Measurements on unstrained CdS (P63mc) find a volume of 25.12 Å³/atom (diffraction). Calculations on hexagonal CdS (biaxially strained by +1% in the (0001) plane) with DFT-LDA yield a volume of 23.9 Å3/atom.
Calculations on trigonal Cd₂MgO₃ in P3̄m1 (biaxially strained by +2% in the (0001) plane) with MACE-MPA-0 (machine-learned potential) yield a volume of 12.6 Å3/atom.
In experiments on GaN (P63mc), the volume is 11.52 Å³/atom (diffraction). With SevenNet-l3i5 (machine-learned potential), we obtain for zinc blende GaN a volume of 11.8 Å3/atom.
In experiments on NaAuF4 (I4/mcm), the volume is 13.90 Å³/atom (diffraction). Calculations on NaAuF4 in I4/mcm with DFT (PBE) yield a volume of 15.0 Å3/atom.
Calculations on In3GaP4 in Cm (-0.5% uniaxial strain along [001]) with PET-MAD-S 1.6 (machine-learned potential) yield a volume of 24.2 Å3/atom.
Calculations on orthorhombic CoLi₂Cl₄ in Cmmm (+1% axial strain in the [010] direction) with DFT (PBEsol) yield a volume of 18.0 Å3/atom.
Calculations on skutterudite Os₄LaSb₁₂ (pressure: 2 GPa) with r2SCAN meta-GGA yield a volume of 23.8 Å3/atom.
With PBE+D3(BJ), we obtain for monoclinic In₂PAs in Cm a volume of 27.1 Å3/atom.